- rhombohedral B2O6PbSn (space group R-3), uniaxially strained by +1% along [0001]: DFT (PBEsol) strain energy per atom 0.275 meV per atom, uniaxial tensile stress (negative in compression) 0.732 GPa
- tetragonal Al3CuNiRh (space group P4mm): DFT (r2SCAN) formation energy from the elements -0.69 eV atom⁻¹
- hexagonal B4TaV (space group P6/mmm): PET-MAD-S 1.6 (machine-learned potential) formation energy from the elements -0.75 eV atom⁻¹
- orthorhombic CuHfS4Sc (space group Imma): DFT (r2SCAN) formation energy from the elements -1.68 eV atom⁻¹
- tetragonal In2Se4Sr (space group I422): WC hole effective mass mh* harmonically averaged over directions 0.661 m0, VRH shear modulus G 18.12 GPa, Hill-averaged Young's modulus 45.69 GPa, C11 48.12 GPa, C12 20.68 GPa
- monoclinic Cl2MgZn (space group C2/m): DFT (PBEsol) (remark: doubtful: it relaxed to a cell whose proportions differ from the given one's by over 8%) highest phonon frequency at q = 0 for the cell used in the calculation 375.4 cm-1
- rhombohedral FeKO6Sc2 (space group R-3): DFT (r2SCAN) (remark: without LO-TO splitting) highest Γ-point phonon frequency 740 cm-1
- monoclinic Pb3Se2Sn3Te4 (space group C2/m): r2SCAN0 calculated band-gap energy 1.12 eV
- Mg4LaZn (space group P4/mmm): WC (remark: doubtful) electronic density of states near the Fermi level (within about 0.2 eV) 0.514 states/eV per atom
- monoclinic O4TiZr (space group C2), -1.5% equibiaxial strain in (001): DFT (r2SCAN) strain energy per atom 3.863 meV per atom, ⟨σ∥⟩ (tension positive) -3.172 GPa
- BeCdSi2As4 (space group I-4): PET-OMAD-S (machine-learned potential) VRH shear modulus G 39.68 GPa, Hill-averaged Young's modulus 100.3 GPa, C11 108.0 GPa, C12 52.07 GPa, C13 53.12 GPa, C33 105.4 GPa
- tetragonal B2CCu2La (space group I4/mmm): r2SCAN+SOC electronic density of states near the Fermi level (within about 0.2 eV) 0.342 states/eV per atom
- NiZrF6 (space group Fm-3m), +1.5% biaxial strain in the (001) plane: AM05 calculated band-gap energy 0.94 eV
- CsK3H4O4 (space group P1): DFT (r2SCAN) VRH shear modulus G 11.10 GPa, Hill-averaged Young's modulus 28.74 GPa, highest phonon frequency at q = 0 for the cell used in the calculation 3647 cm-1, E_mix (ref. CsHO and KHO, both Cmc21) 22.35 meV per atom, Poisson's ratio νH in the Hill approximation 0.295, polycrystalline longitudinal elastic wave velocity vl 3.622 km/s
- perovskite FeO3Sr: DFT (PBEsol) average volume per atom 10.9 Å^3/atom
- triclinic AuI7PbSn (space group P1): DFT (r2SCAN) lattice parameter along the a axis 4.660 Å, cell length b 7.612 Å, lattice constant c 12.42 Å, mass per unit volume 5.742 g/cm3, mean distance to the closest neighbouring atom 2.880 Å
- rhombohedral BiMn2O6Y (space group R3), constrained to the Mg2YBiO6 lattice: DFT (r2SCAN) maximum local spin moment 3.931 μB
- rhombohedral Sb (space group R-3m): DFT-LDA average volume per atom 29.7 Å^3/atom [lab value: volume 29.99 Å³/atom (78 K, diffraction)]
- rhombohedral As3GaIn6P4 (space group R3m): r2SCAN+rVV10 calculated Eg^dir 0.475 eV
- ZrTaV2Ge2 (space group P4mm): BLYP electronic density of states near the Fermi level (within about 0.4 eV) 0.502 states/eV per atom
- orthorhombic BaS2 (space group Immm): DD-PBE0 calculated band-gap energy 2.53 eV [lab value: BaS2 (C2/c): optical gap 2.7 eV (give or take 0.1, taken as an indirect gap, at room temperature, from a Tauc plot of transmittance, on a polycrystalline film)]
- K3ScCl6 (space group R-3): hybrid DFT (HSE06) average volume per atom 31.2 Å^3/atom
- hexagonal Pt3Rh (space group P63/mmc): DFT (r2SCAN) bulk resistivity at room temperature 28.2 uOhm cm
- triclinic Hf2SSe2SnTe3 (space group P1): r2SCAN+D3(BJ) formation energy from the elements -0.93 eV atom⁻¹